| Formula | Space group | Case | measured | Theory | Remark | Result |
|---|---|---|---|---|---|---|
| (11-20)-oriented LiYNCl surface | R3m | 7.0 Å thick | - | DFT-PBE | - | electron affinity (EA) 1.75 eV |
| CdSiO3 | C2/m | - | CdSiO3 (phase not stated): formation enthalpy -1189 kJ/mol (298 K) | SevenNet-l3i5+D3(BJ) (machine-learned potential) | - | heat of formation -2.06 eV atom⁻¹ |
| Ge7Si | Amm2 | neutral vacant Ge site (Va_Ge) (site 2 of 5), 32-atom supercell, Ge-rich conditions | - | PET-OMAD-S (machine-learned potential) | - | E_form 2.23 eV |
| Ce2S2Te | P-3m1 | neutral S antisite on the Te site (S_Te), 30-atom supercell, referenced to the pure elements | - | MACE-MPA-0+D3(BJ) (machine-learned potential) | - | E_form -0.55 eV |
| Si3C2Ge | P3m1 | Bi substitutional on Ge (Bi_Ge), 1 out of 4 | - | DFT-PBE | doubtful: it includes the strain energy of another functional's geometry | energy of substitution 2.26 eV |
| In4S3Te3 | Cm | sheet, 1 layer | - | PBE+D3(BJ) | doubtful | ionization potential 5.30 eV |
| (001)-oriented CoPtGeSi surface | P2_1 | 11.0 Å thick | - | DFT (LDA) | - | workfunction 5.40 eV |
| TiTa2Nb2N5 | C2/m | O substituting for N (next to 2 Nb, 3 Ta and 1 Ti), 5% O | - | DFT (r2SCAN) | - | electronic density of states near the Fermi level (within about 0.4 eV) 0.342 states/eV per atom |
| SnGe2O6 | C2/c | Bi substitutional on Sn (Bi_Sn), 1 out of 4 | - | revPBE+D3 | - | total spin magnetic moment of the cell 1 Bohr magnetons; maximum site-projected spin moment 0.194 Bohr magnetons |
| TaIrS4 | Pmn2_1 | 2D form, number of layers: 1 | - | PBE0@PBE | - | ionization potential 6.65 eV |
| Ga2SeS | C2/m | 2D form, number of layers: 1 | - | HSE06@PBE | - | calculated VBM–CBM gap 3.07 eV |
| HfTiO4 | P2/c | (001) surface, 7.6 Å film | - | DFT (r2SCAN) | - | calculated smallest valence-to-conduction band gap at the same k-point 2.767 eV |
| (001)-oriented MoPt2-type VPt2 surface | Immm | 8.4 Å thick | - | MEAM (force field) | - | γ_surf 2.90 J/m2 |
| B1 ZnO | - | - | density 6.91 g/cm³ (rock salt) | DFT-PBE | - | mass density 6.619 g/cm3; avg. NN distance rNN 2.169 angstrom; mean nearest-neighbour (NN) distance of zinc for a coordination number of 6 2.169 angstrom |
| (100)-oriented ZrSiTe surface | P4/nmm | 3.7 Å thick | - | DFT-PBEsol | - | avg. NN distance rNN 2.663 angstrom; z_max − z_min of the slab's atomic positions 3.472 angstrom; minimum nearest-neighbour distance 2.325 angstrom |
| MgCo3O4 | C2/m | - | - | DFT-PBEsol | not the ground state | heat of formation -1.13 eV atom⁻¹ |
| ZnCl2 | Pna21 | - | - | DFT (LDA) | - | calculated smallest valence-to-conduction band gap at the same k-point 3.821 eV |
| (10-10)-oriented w-BN surface | - | 8.8 Å thick | - | DFT-PBE | - | ionization potential 6.33 eV |
| Al2AsSb | P3m1 | neutral As antisite on the Sb site (As_Sb) (site 3 of 3), 48-atom supercell, referenced to the pure elements | - | r²SCAN+D4 | doubtful: it includes the strain energy of another functional's geometry | E_form -0.76 eV |
| GaAl2P3 | P3m1 | (11-20) surface, 5.8 Å film | - | DFT-PBEsol | - | γ_surf 1.01 J/m2 |
| CoIrNi2Si8 | R-3m | - | - | DFT (LDA) | doubtful: it includes the strain energy of another functional's geometry | heat of formation -0.53 eV atom⁻¹ |
| Mn3Fe3SbP2 | P-6 | - | - | DFT (LDA) | - | magnetic moment per atom 1.39 Bohr magnetons per atom |
| NbMoAl10 | R-3 | neutral vacant Mo site (Va_Mo), 48-atom supercell, referenced to the pure elements | - | rev-vdW-DF2 | doubtful: it includes the strain energy of another functional's geometry | E_form 2.77 eV |
| 2H-Ag | - | - | - | r²SCAN+D3(BJ) | - | electronic density of states near the Fermi level (within about 0.4 eV) 0.266 states/eV per atom |
| wurtzite InP | - | - | InP (P63mc): band gap 1.42 eV (nanostructure, 300 K, photoluminescence) | HSE03 | - | calculated VBM–CBM gap 1.11 eV |
| SnPt2Se6 | C2/m | sheet, 2 layers | - | rev-vdW-DF2 | - | calculated smallest valence-to-conduction band gap at the same k-point 1.115 eV |
| (001)-oriented TaNi3 surface | Pmmn | 13.5 Å thick | - | DFT-PBEsol | - | electronic density of states near the Fermi level (within about 0.2 eV) 0.600 states/eV per atom |
| TiN | - | Mn substitutional on Ti (Mn_Ti), 1 out of 16 | - | DFT-PBE | - | electronic density of states near the Fermi level (within about 0.4 eV) 0.439 states/eV per atom; spin polarization P close to the Fermi level 10.47 %; total spin magnetic moment of the cell 3.973 Bohr magnetons; maximum site-projected spin moment 3.598 Bohr magnetons |
| BaSrZr2O6 | I4mm | - | - | MACE-MPA-0+D3(BJ) (machine-learned potential) | - | heat of formation -3.45 eV atom⁻¹ |
| SnGe9 | R3m | Al substitutional on Sn (Al_Sn), 1 out of 4 | - | DFT-PBE | doubtful: it includes the strain energy of another functional's geometry | energy of substitution -0.21 eV |
| (010)-oriented Nb2AsP surface | Imm2 | 5.1 Å thick | - | DFT-PBE | doubtful: it includes the strain energy of another functional's geometry | γ_surf 2.46 J/m2 |
| (11-20)-oriented CoAg surface | R-3m | 5.4 Å thick | - | DFT-PBE | - | electronic density of states near the Fermi level (within about 0.2 eV) 1.200 states/eV per atom; spin polarization P close to the Fermi level -71.39 %; maximum site-projected spin moment 1.887 Bohr magnetons |